Simulation summary

Calculations on a sheet of ordered ReS₀.₅Se₁.₅ (keeping the W₂SSe₃ lattice) with PBE (remark: doubtful) yield an E$_{vac}$ − E$_F$ of 4.6 eV. Calculations on ordered In$_{0.5}$Ga$_{1.5}$O$_3$ (space group Cm, No. 8) (uniaxial strain ε = -1% along [100]) with vdW-DF2 (remark: doubtful) yield a hole conductivity effective mass (directional harmonic mean) of 3.735 m_e. Calculations on Sr$_4$ScNbSe$_8$ (strontium scandium niobium selenide) (space group C2/m, No. 12) (at p = 4 GPa) with PBE yield a calculated bandgap energy of 0.0 eV. Calculations on B20 MnSi (space group P2$_1$3, No. 198) (uniaxial strain ε = -1.6% along [111]) with r²SCAN yield a magnetization M of 0.5 Bohr magnetons per atom. Experiment gives unstrained MnSi (cubic B20, P213) a saturation moment per atom of 0.2 μB (single crystal, SQUID magnetometry). With PBE, we obtain for Na3Cu3NAs (space group Pmmm) an electronic DOS in a window of about ±0.2 eV centered on the Fermi energy of 0.219 states/eV per atom. Calculations on KAg$_2$AsO$_4$ (space group I$\bar{4}$2m, No. 121) (uniaxial strain ε = +1.5% along [110]) with PBE yield a mean transverse normal strain of -0.691 %. With PBE, we obtain for intermetallic PdNi$_5$Sn$_2$ (space group Pmm2, No. 25) a lattice parameter a of 4.332 angstrom, a lattice parameter b of 5.506 angstrom, a c lattice constant of 4.573 angstrom, a density of 9.702 g/cm^3, a mean nearest-neighbour (NN) spacing of 2.593 angstrom and a shortest Ni nearest-neighbour distance of 2.550 angstrom. Calculations on In$_2$GaP$_3$ (indium gallium phosphide) (space group I$\bar{4}$m2, No. 119) with GW (G0W0 from PBE) yield a calculated smallest direct gap of 1.502 eV. With PBEsol, we obtain for an isolated sheet of PbCdBr$_4$ (lead cadmium bromide) (both in-plane lattice constants changed by +1%) (remark: doubtful: the result may have an error that comes from the set-up or the analysis) an average electron effective mass of 0.43 m_e. Calculations on Ge$_2$VSbSe$_5$ (space group P3m1, No. 156) with LDA (VWN) yield an electronic DOS in a window of about ±0.2 eV centered on the Fermi energy of 0.372 states/eV per atom, a spin polarization near the Fermi level of 97.25 % and a maximum local spin moment of 1.902 μ_B. With PET-OMAD-S (machine-learned potential), we obtain for Si8C7Ge (space group Pm) (-1.5% uniaxial strain along [010]) a strain-induced change in total energy of 2.751 meV/atom and a uniaxial stress (+ tensile, − compressive) of -5.238 GPa. With rVV10, we obtain for alpha-MoO$_3$ (space group Pnma, No. 62) a lattice parameter a of 14.11 angstrom, a lattice parameter b of 3.716 angstrom, a c lattice constant of 3.944 angstrom, a density of 4.625 g/cm^3, a mean nearest-neighbour (NN) spacing of 1.778 angstrom and a minimum nearest-neighbour distance for Mo of 1.692 angstrom. When it is measured, a = 3.958, b = 13.864, c = 3.698 Å (orthorhombic layered alpha, powder XRD, on the paper's own axes) and the density is 4.69 g/cm³ (298 K). With PBEsol, we obtain for A-type Gd$_2$O$_3$ a hole conductivity effective mass (directional harmonic mean) of 1.014 m_e and a maximum local spin moment of 6.778 μ_B. With HSE06@PBE, we obtain for defect chalcopyrite ZnGa$_2$S$_4$ (under biaxial strain of -2% in the (001) plane) a calculated bandgap energy of 3.5 eV. With HSE06, we obtain for ordered CdS$_{0.25}$Se$_{0.5}$Te$_{0.25}$ (space group P3m1, No. 156) (under biaxial strain of -0.5% in the (0001) plane) a calculated smallest direct gap of 0.602 eV. Calculations on ordered Zr$_{0.5}$Hf$_{0.5}$N (space group P4/mmm, No. 123) with PBEsol yield a single-crystal elastic constant C13 of 103.6 GPa, a single-crystal elastic constant C33 of 620.6 GPa, a single-crystal elastic constant C44 of 122.8 GPa, a ν$_{VRH}$ of 0.249, a longitudinal sound speed in the polycrystalline material of 6.853 km s⁻¹ and a polycrystalline transverse sound velocity of 3.961 km s⁻¹.